Computed values

| Compound | Symmetry | System | expt. | Theory | Remark | Result |
|---|---|---|---|---|---|---|
| TaPd5 | C2/m | (310) surface | - | r²SCAN | - | E_vac − E_F 4.81 eV |
| olivine Mg2SiO4 | - | - | band gap 8.4 eV (forsterite, single crystal) | HSEsol | - | computed band gap E_g 6.71 eV |
| HgAgSe | C2/m | (021) face | - | r²SCAN | - | surface energy γ 0.25 J/m2 |
| BiSc2Se | P63/mmc | - | - | r²SCAN+rVV10 | - | mass density 6.62 g/cm³; cohesive energy per atom 4.70 eV per atom; DOS at E_F 0.558 per eV per atom |
| Nb2Mo | I4/mmm | (102) surface | - | r²SCAN | - | surface energy γ 2.73 J/m2 |
| PdZn3Cd12Te16 | Fmm2 | - | - | r²SCAN+rVV10 | - | mass density 5.84 g/cm³; cohesive energy per atom 2.50 eV per atom |
| LiAgGa2Te4 | I-4 | - | - | r²SCAN | - | ε_elec from r2SCAN 8.03 |
| Ni3Dy4Ge | Pmm2 | (001) face | - | r²SCAN | on the first side of (001), N next to Dy, H to Dy and Ni | kinetic barrier to dissociation of surface-bound NH3 with the r2SCAN meta-GGA 0.63 eV; r2SCAN final-state (FS) energy of NH3 split into neighbouring adsorbates -1.96 eV; r2SCAN saddle-point energy for NH3 dissociation -0.193 eV |
| Al2AgLa | Cmcm | (111) face | - | r²SCAN | - | surface energy γ 1.11 J/m2 |
| cubic MoBaO3 | - | neutral O vacancy (V_O), O-rich conditions | - | r²SCAN | - | E_f 5.76 eV |
| SnZnF6 | R-3 | - | - | a hybrid's calculation of manganese's light (HSE06 ΔSCF on r²SCAN+U's structure, scaled to measurement) | - | Mn²⁺ photoluminescence (PL) energy 2.254 eV |
| Nd5Te7 | C2/m | (101) face | - | r²SCAN+rVV10 | - | E_vac − E_F 4.20 eV |
| Cu9Mg2Y | P63/mmc | - | - | r²SCAN | - | mass density 6.89 g/cm³; energy relative to the most stable decomposition products -9 meV atom⁻¹; cohesive energy per atom 3.72 eV per atom; DOS at E_F 0.39 per eV per atom |
| V16Bi15AsO64 | I-4m2 | - | - | r²SCAN | - | formation enthalpy -2.08 eV per atom |
| ScPd7Si2 | I4/mmm | (100) surface | - | r²SCAN | - | surface energy γ 1.64 J/m2 |
| Tm3Au3Bi4 | I-43d | - | - | r²SCAN | - | formation enthalpy -0.68 eV per atom |
| K3BS3 | P21/c | - | - | r²SCAN+rVV10 | - | formation enthalpy -1.24 eV per atom |
| full-Heusler AlTaFe2 | - | - | - | r²SCAN | - | computed band gap E_g 0.73 eV |
| Sr3PdAs2 | Pnma | interstitial Cl | - | a hydrogen-like model (on r²SCAN+rVV10's band mass) | a hydrogen-like estimate | acceptor energy level E_A measured from the top of the valence band 0.02 eV; deepest defect transition level, from the nearer of the VBM and CBM 0.02 eV |
| SnFeAg2Se4 | I-4 | - | - | r²SCAN | - | V/N 26.4 A^3/atom |
| MnFe3Al4 | P4/mmm | neutral Mn vacancy | - | r²SCAN | - | total magnetic moment change ΔM upon vacancy formation -1.99 μ_B |
| Al4Ag4Y3 | Immm | (411) face | - | r²SCAN | - | surface energy γ 1.20 J/m2 |
| double perovskite CrFeLa2O6 | P21/c | - | - | HSE | - | computed direct band gap 3.18 eV; mass density 6.71 g/cm³; energy relative to the most stable decomposition products 10 meV atom⁻¹ |
| CdHg4Te5 | P3m1 | - | - | r²SCAN+rVV10 | - | mass density 7.42 g/cm³; energy relative to the most stable decomposition products 8 meV atom⁻¹; cohesive energy per atom 1.91 eV per atom |
| Al2ZnAg | R-3m | (10-14) face | - | r²SCAN | - | E_vac − E_F 4.27 eV |
| V3KO8 | P21/m | - | - | r²SCAN+rVV10 | - | shear modulus of elasticity 22 GPa; E-modulus 55 GPa |
| Mg5Sr | P63/mmc | - | - | r²SCAN | - | mass density 2.07 g/cm³; energy relative to the most stable decomposition products 30 meV atom⁻¹; cohesive energy per atom 1.77 eV per atom; DOS at E_F 0.45 per eV per atom |
| Be2GeSiN4 | Pmn21 | - | - | derived from a search for surface states (r²SCAN) | - | fraction of the bulk semilocal band gap retained at the surface 97 % |
| Gd2CF2 | P-3m1 | - | - | HSE | - | computed band gap E_g 1.85 eV |
| CdIn4As4Se | R3m | - | - | HSE | - | computed direct band gap 0.37 eV; bandgap calculated with spin–orbit coupling (SOC) 0.24 eV |
| Eu4As2O | I4/mmm | - | - | r²SCAN | - | elongation ratio of the Wulff shape 1; Wulff shape flatness 1.05; surface energy weighted by Wulff facet area fractions 0.67 J/m2; ΔE_f (5 nm particle) -1.725 eV per atom; particle sphericity from the Wulff construction 0.94; proportion of the equilibrium crystal habit covered by {001} faces 20.8 % |
| NbTi2C | C2/m | (101) face | - | r²SCAN | - | E_vac − E_F 3.60 eV |